- Sr6Ca6SnSi5 in P-6, +1.5% biaxial strain in the (0001) plane: HSE06 calculated E_gap 0.31 eV
- RbDyO2 in R-3m: r2SCAN mean Fermi speed 0.565 10⁵ m/s, spin polarisation near the Fermi level -100 %, maximum local spin moment 4.812 Bohr magnetons
- ZrPtSi in Pnma: LDA (remark: doubtful: it includes the strain energy of another functional's geometry) E_f -1.26 eV per atom
- LaCo in P63/mmc, -0.5% biaxial strain in the (0001) plane: PBEsol electronic density of states near the Fermi level (within about 0.2 eV) 0.708 states/eV per atom, mean Fermi speed 3.697 10⁵ m/s, spin polarisation near the Fermi level -2.45 %, maximum local spin moment 0.675 Bohr magnetons, MAE per atom (> 0 for easy axis) -0.251 meV per atom, magnetocrystalline anisotropy energy density (positive for an easy axis) -1.883 MJ/m³
- C5FeO5 in C2/c, at 1 GPa: r²SCAN+D3(BJ) V/N 13.9 Å³ per atom; vs experimental value: C5FeO5 (C2/c) at ambient pressure: volume 16.01 Å³/atom (diffraction)
- Sb4N6Se in Pnnm: TASK me* 0.38 m_0
- LiCoC2O6 in R-3: r2SCAN ρ 3.629 g/cm^3, average nearest-neighbour interatomic distance 1.431 angstrom, cell parameter a 4.490 angstrom, length of lattice vector c 14.62 angstrom, average distance from the Co site to its 6 nearest neighbors 1.914 angstrom
- TaV2N3 in R32: PET-MAD-S 1.6 (machine-learned potential) isotropic shear modulus μ (Hill approximation) 244.3 GPa, Young's modulus E in the Hill approximation 575.5 GPa, C11 609.9 GPa, C12 154.9 GPa, C13 89.76 GPa, C33 798.3 GPa
- Sr6AsP2At3 in C2/m: HSE06 calculated smallest valence-to-conduction band gap at the same k-point 2.245 eV
- Rb2MnBr4 in I4/mmm: TASK (remark: not the ground state) net spin moment 0.71 μB per atom
- BaCuCrF6 in C2: PBEsol+DMFT largest long-lived d-shell local moment in the paramagnetic state 2.932 Bohr magnetons, largest instantaneous d-shell magnetic moment 3.001 Bohr magnetons
- PtTa2Te6 in C2/m: r²SCAN+D3(BJ) electronic density of states near the Fermi level (within about 0.2 eV) 0.481 states/eV per atom
- RuBi2O6 in C2/m, +1.6% biaxial strain in the (100) plane: r2SCAN electronic density of states near the Fermi level (within about 0.4 eV) 0.297 states/eV per atom, E_strained − E_unstrained 4.720 meV per atom, average in-plane stress (tensile positive) 3.699 GPa
- FeCo2Ir2ZnGa2 in Imma: PBEsol electronic density of states near the Fermi level (within about 0.4 eV) 0.477 states/eV per atom, spin polarisation near the Fermi level -11.66 %, maximum local spin moment 2.869 Bohr magnetons, relative energy E_rel (reference: P4mm ordering) 7.904 meV per atom
- NiAg2CuSn4 in C2/m: SevenNet-l3i5 (machine-learned potential) isotropic shear modulus μ (Hill approximation) 16.11 GPa, Young's modulus E in the Hill approximation 44.52 GPa, Poisson's ratio (Hill) 0.382, polycrystalline longitudinal elastic wave velocity vl 3.260 km s⁻¹, shear sound speed (polycrystalline) 1.426 km s⁻¹, Debye temperature from elastic constants 173.0 K
- SrCuF4 in I4/mcm: PBEsol V/N 14.1 Å³ per atom; vs experimental value: volume 14.16 Å³/atom (diffraction)
- brucite-type H2NiO2: rev-vdW-DF2 bulk modulus B0 65 GPa; vs experimental value: bulk modulus 88 GPa
- V3Rh3Co2 in Immm, at 12 GPa: PBEsol+DMFT calculated E_gap 0.00 eV
- Rn in P63/mmc: LDA me* 0.25 m_0
- RbNaCdTe2 in Cm: PBEsol (remark: doubtful) hole effective mass (harmonic mean over directions) 0.494 m_0
- ZnAlSbSe in R3m: PBEsol V/N 25.9 Å³ per atom
- Sc6CoNi in Pmmm: BEEF-vdW (remark: doubtful) net spin moment 0.01 μB per atom
- BaHSeBr in P63mc: r²SCANh V/N 30.7 Å³ per atom
- W2MoTe6 in C2/m: SCAN (remark: doubtful: it includes the strain energy of another functional's geometry) E_f -0.02 eV per atom
- La2Au4Zn2AlGa in C222: optB88-vdW (remark: doubtful: the k-mesh, or the interpolation on it, may be too coarse) electronic density of states near the Fermi level (within about 0.2 eV) 0.662 states/eV per atom
- IrPdGe in P4/nmm: r2SCAN calculated E_gap 0.00 eV
- LiNbPtZn in F-43m: r2SCAN me* 0.23 m_0
- BaEu4Y4 in I4/mmm: SevenNet-0 (machine-learned potential) bulk modulus B0 21 GPa
- LaBr3 in R-3, on the lattice of YBr3: r²SCAN+D3(BJ) hole effective mass (harmonic mean over directions) 1.222 m_0, isotropic shear modulus μ (Hill approximation) 4.64 GPa, Young's modulus E in the Hill approximation 12.76 GPa, C11 28.07 GPa, C12 20.34 GPa
- elpasolite Cs2AgBiCl6: PBEsol V/N 30.4 Å³ per atom; vs experimental value: volume 31.43 Å³/atom (293 K, diffraction)
- PbCd3S4 in Pm, +0.75% biaxial strain in the (001) plane: HSE06 me* 0.29 m_0
- Mn4Co2GaSi in P-4m2, +1.2% biaxial strain in the (001) plane: MS-PBEl (remark: doubtful) electronic density of states near the Fermi level (within about 0.2 eV) 0.336 states/eV per atom, spin polarisation near the Fermi level 99.98 %, maximum local spin moment 2.933 Bohr magnetons